Simulation summary

Task: estimate the DFT-r2SCAN result for gamma-triphosphorus pentanitride.
Answer: volume 9.4 Å3/atom
Experiment gives it a volume of 9.25 Å³/atom (diffraction).